r²SCAN gives rhombohedral AlRhO₂ [R3̄m, #166] (remark: the magnetic order is undecided) a largest atomic moment of 0.29 μB, a magnetisation of 0.11 T, a size of the spin polarisation at Fermi level of 63 % and a lead of parallel spins over the best other order of 0.0 meV per magnetic atom. r²SCAN gives trigonal CoNi₈Cu₆ [P3̄m1, #164] (remark: the magnetic order is undecided) a largest atomic moment of 2.00 μB, a magnetisation of 0.54 T, a size of the spin polarisation at Fermi level of 62 % and a lead of parallel spins over the best other order of 0.0 meV per magnetic atom. r²SCAN gives tetragonal MnHf₂Te₂ [I4/mmm, #139] a largest atomic moment of 3.82 μB, a magnetisation of 0.00 T, a size of the spin polarisation at Fermi level of 0.00 % and a lead of parallel spins over the best other order of -5 meV per magnetic atom. r2SCAN+U predicts that monoclinic GdCu₂O₄ [C2/c, #15] has a largest atomic moment of 6.89 μB, a magnetisation of 0.00 T and a lead of parallel spins over the best other order of -1 meV per magnetic atom. r²SCAN gives triclinic Gd₁₅CuSi₈O₄₀ [P1, #1] (remark: the magnetic order is undecided) a largest atomic moment of 6.88 μB, a magnetisation of 0.27 T and a lead of parallel spins over the best other order of -5 meV per magnetic atom. r²SCAN gives inverse Heusler Fe₂NiGa a largest atomic moment of 2.86 μB, a magnetisation of 1.32 T, a size of the spin polarisation at Fermi level of 11 % and a lead of parallel spins over the best other order of 100.9 meV per magnetic atom. As measured, Fe2NiGa (F-43m) has a saturation moment per atom of 1.222 μB (inverse Heusler, Hg2CuTi type, SQUID magnetometry). r²SCAN predicts that Mn4BBi2 [I4/m] (remark: the magnetic order is undecided) has a largest atomic moment of 3.60 μB, a magnetisation of 0.00 T, a size of the spin polarisation at Fermi level of 0.00 % and a lead of parallel spins over the best other order of -2 meV per magnetic atom. r²SCAN gives Co9Ge [P21/m] a largest atomic moment of 1.93 μB, a magnetisation of 1.63 T, a size of the spin polarisation at Fermi level of 63 % and a lead of parallel spins over the best other order of 14 meV per magnetic atom. r2SCAN+rVV10 predicts that orthorhombic Cs₅Th₁₀Ga₂₄ [Pmm2, #25] (remark: the magnetic order is undecided) has a largest atomic moment of 0.06 μB, a magnetisation of 0.01 T and a size of the spin polarisation at Fermi level of 14 %. r2SCAN+rVV10 gives triclinic GdAg₇ZnSn₃Te₄Se₈ [P1, #1] (remark: the magnetic order is undecided) a largest atomic moment of 6.98 μB, a magnetisation of 0.12 T and a lead of parallel spins over the best other order of 0.0 meV per magnetic atom. r²SCAN predicts that orthorhombic Ni₂Pt₉CuZn₃Al [Pmmm, #47] has a largest atomic moment of 1.03 μB and a lead of parallel spins over the best other order of -9 meV per magnetic atom. r²SCAN gives Fe4BeGeB2 [I4/mcm] a largest atomic moment of 1.91 μB, a magnetisation of 0.00 T, a size of the spin polarisation at Fermi level of 0.00 % and a lead of parallel spins over the best other order of -63 meV per magnetic atom. r²SCAN predicts that Mn3FeAl2Ta2N8 [Pc] has a largest atomic moment of 3.82 μB, a magnetisation of 0.06 T and a lead of parallel spins over the best other order of -192 meV per magnetic atom. r2SCAN+U gives rhombohedral La₄MgFe₂O₁₂ [R3̄, #148] a largest atomic moment of 2.62 μB, a magnetisation of 0.00 T and a lead of parallel spins over the best other order of -10 meV per magnetic atom. r2SCAN+rVV10 gives monoclinic HfTi₃Ge₇TcF₃₂ [Cm, #8] (remark: the magnetic order is undecided) a largest atomic moment of 3.47 μB, a magnetisation of 0.09 T and a lead of parallel spins over the best other order of 0.0 meV per magnetic atom. r²SCAN predicts that orthorhombic Y₃Sc₃Ni₂ [Pmc2₁, #26] (remark: the magnetic order is undecided) has a largest atomic moment of 0.06 μB, a magnetisation of 0.04 T and a size of the spin polarisation at Fermi level of 14 %.